Calculated properties

C5H8S3 (space group #15); rVV10; bulk modulus B: 12 GPa
SnPb2S3 (space group #59); DFT-PBEsol; V/N: 25 Å3/atom
Pt3Ag (space group Pmm2); DFT-r2SCAN; average DOS within approximately ±0.2 eV of the Fermi level: 1.115 states/eV per atom; mean carrier speed at the Fermi energy: 3.329 10⁵ m/s
La4AlSiNO8 (space group P21/c); DFT-HSE06; computed min. direct gap: 5.069 eV; GH: 57.29 GPa; polycrystalline Young's modulus (Hill): 148.5 GPa; Hill-averaged Poisson ratio: 0.296; polycrystalline longitudinal sound velocity: 6.082 km/s; transverse wave speed cT in a polycrystalline solid: 3.273 km/s
SnCdPb2Se2S2 (space group #6), (100)-plane biaxial strain: +0.8%; SOGGA11; total energy per atom referenced to zero strain: 0.488 meV atom⁻¹; direction-averaged in-plane stress σip (positive for tension): 0.540 GPa
Ga2CdZnSc4 (space group #123); DFT-PBEsol; average DOS within approximately ±0.2 eV of the Fermi level: 0.706 states/eV per atom
ScRbTe2 (space group #166); DFT-HSE06; formation energy from the elements: -1.4 eV/atom
lithium metasilicate (space group #36), +2.4% [010] uniaxial strain; rigid-ion Morse (force field); V/N: 10 Å3/atom; vs measured: unstrained Li2SiO3 (Cmc21): volume = 9.84 Å³/atom (diffraction)